Simulation summary

## PdPtSi (palladium platinum silicide) (space group No. 12)
PBEsol results
volume: 15 Å³/atom

## Ga2Zr2SiTe (space group No. 63)
r2SCAN+rVV10 results
formation energy: -0.7 eV/atom

## LaRuGa (space group P4/nmm), (001) surface
RPBE results
adsorption energy of N by RPBE: -0.05 eV

## MoSe2 grown at 800 °C (anion share 1) with Nb at a doping level of 10^19.3 cm⁻³
VASP (PBEsol) results
log10 of the holes per cm³: 18.85
acceptor level: 0.0840 eV
log10 of the solubility per cm³: 20.58
supersaturation: -0.596 eV

## yttrium oxyfluoride (space group No. 164)
G0W0@r2SCAN results
calculated band gap by G0W0: 7.40 eV
lab value: YOF (R-3m): band gap 7.2 eV (powder)

## cubic potassium hexachlorohafnate
r2SCAN+rVV10 results
magnetic moment: 0.0 μB/atom

## BaMoP2O8 (space group No. 12)
r2SCAN results
largest atomic moment: 1.06 μB
magnetisation: 0.00 T
lead of parallel spins over the best other order: -5 meV per magnetic atom
lab value: ordered moment 1.42 μB (monoclinic yavapaiite-type, for Mo, 1.5 K, neutron powder diffraction)

## HfO2: the (−111) surface of monoclinic HfO2 with 1 O and 4 H added, structure 08e428
r2SCAN results
energy from the start: -3.26 eV

## CdCl2-type cadmium(II) bromide
r2SCAN+rVV10 results
density: 5.22 g/cm³
energy above competing phases: -110 meV/atom
cohesive energy: 2.46 eV/atom
lab value: density 5192 kg/m³, or 5.192 g/cm³ (298 K), cohesive energy 155 kcal/mol (total bonding energy per mole of formula units)

## Ca5Pt2As (calcium platinum arsenide) (space group No. 140)
r2SCAN results
formation energy: -1.0 eV/atom

## Si co-doped with Ga (10^20.16 cm⁻³) and Sn (10^20.1 cm⁻³) and grown at 900 °C
VASP (PBEsol with hybrid band edges) results
remark: in holes, at the solubility limit
log10 of the doping limit per cm³: 19.47

## Zr8P9Se7 (space group No. 99)
r2SCAN+rVV10 results
bulk modulus: 108 GPa

## CdGaAlTe4 (cadmium gallium aluminum telluride) (space group No. 82), (103) facet, against: TiO2
r2SCAN+rVV10 results
semilocal ionisation energy: 5.65 eV
semilocal electron affinity: 4.41 eV

## GaInAs2 subjected to a strain of −1.2%
VASP (mBJ) results
radiative coefficient B: 0.671 10⁻¹⁰ cm³/s
log10 of the direct electron Auger coefficient Cn: -29.72 cm⁶/s
height of the lowest X or L valley: 0.485 eV

## Al2O3: the α-Al2O3(0001) surface with 1 Cl, 1 F and 2 H added, and 1 O removed, structure 382138
r2SCAN results
energy from the start: -0.26 eV

## Si: the Si(001) surface with 1 B and 2 Si added, structure af6b83
Our DFT code (PBEsol) results
energy from the start: -2.34 eV